First-principles data

| formula | space group | system | lab value | functional | remark | result |
|---|---|---|---|---|---|---|
| spinel MgTi2O4 | - | - | - | vdW-DF-C09 | - | V/N 10.8 Å^3/atom |
| tetragonal Co4Al3Ge | P4/mmm, No. 123 | ε_biax = -3% in the (001) plane | - | BEEF-vdW | - | V/N 11.5 Å^3/atom |
| monoclinic Zn8AgAu | P2/m, No. 10 | - | - | BEEF-vdW | - | theoretical energy band gap 0.00 eV |
| MgHgO2 | Pmmn | - | - | DFT-r2SCAN | - | E_f -1.56 eV/atom |
| cubic Mo6IrCu | Pm-3, No. 200 | - | - | HISS | - | average DOS within approximately ±0.2 eV of the Fermi level 0.916 states/eV per atom |
| tetragonal Fe2AgAl3 | P4/mmm, No. 123 | - | - | N12 | - | magnetic moment per atom 0.09 μB/atom |
| triclinic ZnGaAlSeTe3 | P1, No. 1 | - | - | r2SCAN+SOC | - | V/N 29.3 Å^3/atom |
| tetragonal HfNbRuZn | I4/mmm, No. 139 | +3.38% shear, axes [001] and [110] | - | BEEF-vdW | - | average DOS within approximately ±0.2 eV of the Fermi level 0.807 states/eV per atom; E(ε) − E(0) 3.514 meV/atom; σ_shear 2.072 GPa |
| BeCd3Se2Te2 | Cmm2 | - | - | mTASK | doubtful | hole conductivity effective mass (directional harmonic mean) 0.441 mₑ |
| hexagonal Sc2SbBi | P63/mmc, No. 194 | ε_biax = +1.5% in the (0001) plane | - | WC | - | average DOS within approximately ±0.2 eV of the Fermi level 0.236 states/eV per atom |
| wurtzite magnesium telluride | P63mc, No. 186 | +1.5% biaxial (0001) strain at constant perpendicular cell length | - | DFT-r2SCAN | - | lowest optical phonon frequency at Γ (imaginary shown as negative) 43.97 1/cm |
| tetrataenite (NiFe) | - | - | NiFe (alloy, Fm-3m): ordered moment 2.6 μB (for Fe, neutron diffuse scattering) | DFT-r2SCAN | - | average DOS within approximately ±0.2 eV of the Fermi level 0.635 states/eV per atom; average vF 4.853 10⁵ m/s; degree of spin polarisation around EF -53.29 %; maximum local spin moment 2.971 μ_B |
| MgAu2S4 | I41/a | - | - | optPBE-vdW | doubtful: it includes the strain energy of another functional's geometry | E_f -0.51 eV/atom |
| cubic MnRhPtZn | F-43m, No. 216 | - | - | DFT-r2SCAN | - | E_f -0.59 eV/atom |
| B2NP | I-42d | - | - | DFT-r2SCAN | doubtful | electron effective mass m* 0.37 mₑ |
| trigonal lithium aluminum disulfide (LiAlS2) | P3m1, No. 156 | - | - | DFT-PBEsol | without LO-TO splitting | highest optical phonon frequency at Γ 467 1/cm |
| SrZrV2O8 | P-3m1 | - | - | PET-MAD-S 1.6 (machine-learned potential) | - | c44 25.17 GPa; Poisson's ratio (Voigt–Reuss–Hill average) 0.332; polycrystalline longitudinal elastic wave velocity vl 5.597 km/s; polycrystalline shear wave velocity 2.808 km/s; Debye temperature ΘD from the average sound velocity 374.4 K |
| orthorhombic InGaAl2Sb4 | Amm2, No. 38 | - | - | PET-OMat-S (machine-learned potential) | - | V/N 31.7 Å^3/atom |
| rhombohedral SnGe4SSe4 | R3m, No. 160 | -2% uniaxial strain parallel to [0001] | - | SevenNet-l3i5 (machine-learned potential) | - | lowest optical phonon frequency at Γ (imaginary shown as negative) 33.40 1/cm |
| tetragonal SrRhGe2Si | I4mm, No. 107 | - | - | SevenNet-0 (machine-learned potential) | - | lowest optical phonon frequency at Γ (imaginary shown as negative) 67.58 1/cm |
| monoclinic Sn7GeAs8Se8 | P2, No. 3 | - | - | PET-OMat-S+D3(BJ) (machine-learned potential) | - | lowest optical phonon frequency at Γ (imaginary shown as negative) 23.33 1/cm |
| cubic Ba2ScTiO6 | Fm-3m, No. 225 | - | - | DFT-PBEsol | - | bulk elastic modulus 151 GPa |
| YNbN2 | R-3m | - | - | BLYP | - | V/N 12.8 Å^3/atom |
| monoclinic NbRu2RhAl2 | P2/m, No. 10 | - | - | vdW-DF-cx | - | average DOS within approximately ±0.4 eV of the Fermi level 0.260 states/eV per atom |
| rhombohedral InGa2BP4 | R3m, No. 160 | +1% biaxial (0001) strain at constant perpendicular cell length | - | HISS | - | theoretical energy band gap 1.23 eV |
| CsRbLiAlH6 | P3m1 | - | - | DFT-HSE06 | - | theoretical energy band gap 3.62 eV |
| monoclinic Be2Cd2SeS3 | Pm, No. 6 | - | - | OFR2 | - | V/N 19.7 Å^3/atom |
| tetragonal PtPd3Mn4 | I4/mmm, No. 139 | - | - | DFT-r2SCAN | - | V/N 14.8 Å^3/atom |
| tetragonal Ba3LaC4 | I4/mmm, No. 139 | - | - | DFT-PBEsol | - | lowest optical phonon frequency at Γ (imaginary shown as negative) -103.5 1/cm |
| Pd4Au3Al | I4/mmm | - | - | PET-OMat-S (machine-learned potential) | - | c44 67.77 GPa; Poisson's ratio (Voigt–Reuss–Hill average) 0.386; polycrystalline longitudinal elastic wave velocity vl 3.849 km/s; polycrystalline shear wave velocity 1.660 km/s; Debye temperature ΘD from the average sound velocity 221.3 K |
| rhombohedral Cu3In2Te2 | R-3m, No. 166 | - | - | AM05 | - | theoretical energy band gap 0.00 eV |
| monoclinic Mg3ZnSe3Te | Cm, No. 8 | - | - | DFT-PBEsol | - | polycrystalline shear wave velocity 1.980 km/s; Debye temperature ΘD from the average sound velocity 221.6 K |